DFT results

Formula  Symmetry  Method  Result  observed
CsCuMo3O10  Pnma  r2SCAN+U  calculated least direct gap 1.15 eV  -
CmZnPO  R-3m  hybrid DFT (HSE06)  calculated least direct gap 1.90 eV  -
HfSiO4  I41/amd  DFT (PBEsol)  calculated least direct gap 5.72 eV  -
pseudowollastonite (monocalcium silicate)  C2/c  hybrid DFT (HSE06)  calculated least direct gap 6.54 eV  -
BaGe2O5 (barium digermanate)  Cmce  hybrid DFT (HSE06)  calculated least direct gap 3.91 eV  -
BeAl2O4  Pnma  hybrid DFT (HSE06)  calculated least direct gap 8.34 eV  band gap 9.0 eV (single crystal, 300 K, estimate from VUV reflection and luminescence excitation spectra)
Zr2ON2  Ibca  hybrid DFT (HSE06)  calculated least direct gap 2.88 eV; calculated band gap with spin-orbit coupling 2.73 eV  -
MgCrO4 (magnesium chromate(VI))  I-4  r2SCAN0  calculated least direct gap 5.64 eV; density 1.73 g/cm³; energy above competing phases 240 meV/atom  -
La2Ta2O7Br2  C2/m  hybrid DFT (HSE06)  calculated least direct gap 3.64 eV  -
CsAgTe  P-1  hybrid DFT (HSE06)  calculated least direct gap 2.08 eV; calculated band gap with spin-orbit coupling 1.90 eV  -
Cs3Mg3CH3Br8  Ama2  hybrid DFT (HSE06)  calculated least direct gap 5.16 eV; calculated band gap with spin-orbit coupling 5.13 eV  -
MgCdZn2Te4  I-42m  DFT (r2SCAN)  calculated least direct gap 1.77 eV  -